NbW3MoC5 (P3m1), neutral C vacancy (site 2 of 5), 40-atom cell
functional: SG4
density of states within about 0.4 eV of the Fermi level: 0.297 states/eV per atom

Sn2Ni4Sr, (101) surface slab, t ≈ 8 Å, outermost Ni atoms replaced with Pt
functional: rev-vdW-DF2
density of states within about 0.2 eV of the Fermi level: 0.707 states/eV per atom

GaNi2V (Fm-3m)
functional: SevenNet-0 (machine-learned potential)
volume: 12 Å³ per atom
measured: volume = 12.23 Å³/atom (diffraction)

ZnTl2I4 (P21), neutral V_Tl (site 1 of 2), 28-atom supercell, referenced to the pure elements
functional: PET-MAD-S 1.6 (machine-learned potential)
formation energy: 1.8 eV

BiAu2Mg (P4/mmm), neutral Au_Mg, 32-atom supercell
functional: DFT-r2SCAN
mean outward shift of the defect site's first shell of neighbours: 0.086 Å
largest shift of a host atom: 0.131 Å

Cr3Si-type PtNb3, Rh_Pt, sublattice concentration 1/8
functional: DFT-r2SCAN
lattice constant a: 5.168 Å
mean distance from the doped site to its 12 nearest neighbours: 2.877 Å
change in volume per atom: -0.173 %

RuTiSrBaO6 (F-43m)
functional: DFT-r2SCAN
density: 6.291 g/cm³
mean distance to the nearest neighbour: 2.136 Å
lattice constant a: 7.916 Å
mean distance from Sr to its 12 nearest neighbours: 2.799 Å
mean distance from Ba to its 12 nearest neighbours: 2.799 Å

WMoSSe3 (P21/m), sheet, 2 layers
functional: DFT (LDA)
electron affinity: 3.8 eV